Calculated properties

[DFT (PBEsol)] SiO2 (I41/amd): cell length a = 3.501 angstrom, c lattice constant = 8.471 angstrom, theoretical density = 3.844 g cm⁻³, mean nearest-neighbour distance = 1.766 angstrom, d_min(Si–any atom) = 1.766 angstrom; vs experimental value: SiO2 (amorphous, fused quartz fiber): density = 2.2 g/cm³
[PBE0@PBE] ordered YIn₀.₅Ga₀.₅O₃ (P-6m2, no. 187), +2.4% shear, axes [11-20] and [0001]: calculated VBM–CBM gap = 4.42 eV
[DFT (PBEsol)] Nb₅CN₄ (P-6m2, no. 187), at a pressure of 6 GPa: dilatation ΔV/V = -1.768 %
[PET-MAD-S 1.6 (machine-learned potential)] GaBNSb (Pmn21) (remark: without LO-TO splitting): ω_max(Γ) = 887 cm⁻¹
[optB88-vdW] ordered Si₂Ge₀.₅Sn₀.₅C (Pm, no. 6), +4.5% (100) biaxial strain: near-Fermi-level density of states (DOS, window half-width ≈ 0.2 eV) = 0.161 states/eV per atom, E(ε) − E(0) = 41.70 meV/atom, average in-plane stress (tensile positive) = 8.088 GPa
[DFT-LDA] alpha-CsPbI3 (Pm-3m): E_form = -1.29 eV/atom; vs experimental value: CsPbI3 (Pnma): formation enthalpy = -538.9 kJ/mol (solution calorimetry in DMSO)
[PET-MAD-S 1.6 (machine-learned potential)] YAgMg (P-62m, no. 189): G_H = 14.82 GPa, polycrystalline Young's modulus (Hill) = 40.49 GPa, elastic stiffness coefficient c11 = 67.39 GPa, elastic stiffness coefficient c12 = 48.51 GPa, elastic stiffness coefficient c13 = 42.81 GPa, elastic stiffness coefficient c33 = 54.78 GPa
[DFT (PBEsol)] AuZn2 (Fm-3m): theoretical density = 10.12 g cm⁻³, mean nearest-neighbour distance = 2.595 angstrom, cell length a = 5.992 angstrom, average nearest-neighbor distance at the 4-coordinate Zn site = 2.595 angstrom
[rSCAN] ordered Si₀.₀₆₂₅Ge₀.₉₃₇₅ (P3m1, no. 156), -1% (0001) biaxial strain: calculated VBM–CBM gap = 0.39 eV
[DFT (PBE)] Na₄BaS₂Br₂ (P4/mmm, no. 123): E_form = -1.43 eV/atom
[mBJ] ordered SrHf₀.₅Zr₀.₅O₃ (Fm-3m, no. 225), at a pressure of 10 GPa: calculated minimum direct band gap = 4.896 eV
[DFT (PBE)] lanthanum nickel borocarbide (LaNi₂B₂C) (I4/mmm, no. 139): cell length a = 3.789 angstrom, c lattice constant = 9.837 angstrom, theoretical density = 6.817 g cm⁻³, mean nearest-neighbour distance = 1.902 angstrom; vs experimental value: a = 3.793 Å (298 K)
[DFT-LDA] Ga₃P₂As (P3m1, no. 156): bulk elastic modulus = 84 GPa
[DFT-LDA] copper aluminum oxide (CuAlO₂) (R3m, no. 160): E_form = -1.88 eV/atom
[DFT (PBEsol)] WTa₂ (Fmmm, no. 69): volume per atom = 16.9 A^3/atom
[MACE-MPA-0 (machine-learned potential)] ordered Ta₀.₅Nb₁.₅CN (R-3m, no. 166), biaxially strained by +1.6% in the (0001) plane, cell otherwise fixed: E(ε) − E(0) = 12.71 meV/atom, average in-plane stress (tensile positive) = 10.94 GPa
[DFT (PBEsol)] FeCoPtNi (Pmmm) (remark: doubtful): average electron speed at the Fermi level = 3.412 10⁵ m/s
[rSCAN] Ga₃Al₃P₅As (P3m1, no. 156), +0.5% (0001) biaxial strain: directionally averaged hole effective mass (harmonic mean) = 0.362 m_e
[r2SCAN meta-GGA] Au₂CuSn₃ (Cm, no. 8), -3% (010) biaxial strain (remark: doubtful): E(ε) − E(0) = 16.14 meV/atom
[HSE06 hybrid DFT] KBiHf₂O₆ (Amm2, no. 38): calculated VBM–CBM gap = 5.07 eV
[HSE06 hybrid DFT] ZrSnO₄, isolated sheet: IP = 9.11 eV
[optB86b-vdW] SnSi5 (Imm2), at 1.5 GPa (remark: doubtful: the gap is so narrow that the bands may be inverted): directionally averaged hole effective mass (harmonic mean) = 0.195 m_e
[PBE+D3(BJ)] ordered Mg₀.₅Cd₀.₅Te (R3m, no. 160): directionally averaged hole effective mass (harmonic mean) = 0.366 m_e
[DFT (PBE)] Os₂CdZn₄Ga (R-3m, no. 166): volume per atom = 15.1 A^3/atom
[GW (G0W0@LDA)] CaMg2PBi (P3m1), +3.6% biaxial strain in the (11-20) plane, other dimensions held: calculated VBM–CBM gap = 0.61 eV
[PBE+D3(BJ)] TiPI (P3m1, no. 156): E_form = -0.72 eV/atom
[MS2] fluorite-type strontium chloride (Fm-3m, no. 225), starting space group Pbcn: volume per atom = 28.6 A^3/atom; vs experimental value: volume = 28.30 Å³/atom (diffraction)
[DFT (PBEsol)] Sc2InGa3N6 (Pm), +0.75% biaxial strain in the (010) plane: cell length a = 5.405 angstrom, cell length b = 3.100 angstrom, c lattice constant = 7.648 angstrom, theoretical density = 6.452 g cm⁻³, mean nearest-neighbour distance = 2.146 angstrom, minimum first-shell distance around Sc = 2.186 angstrom
[MACE-MPA-0 (machine-learned potential)] Sr₂ZrLaO₆ (Fm-3m, no. 225): lowest optical phonon frequency at Γ (imaginary shown as negative) = -211.7 cm⁻¹
[Stillinger-Weber (force field)] ordered Cd₀.₅Zn₀.₅S (P3m1, no. 156), P3m1 configuration, 12% heteroatomic pairs: total energy minus that of the P3m1 configuration in which 25% of pairs are unlike = -0.195 meV/atom
[PBE+U] Na₃Ni₃MnO₈ (R-3m, no. 166): net magnetization = 0.40 μB per atom
[DFT (PBE)] B2 AgMg (Pm-3m, no. 221): bulk elastic modulus = 64 GPa; vs experimental value: bulk modulus = 65.5 GPa (beta', single crystal, 300 K, from single-crystal elastic constants)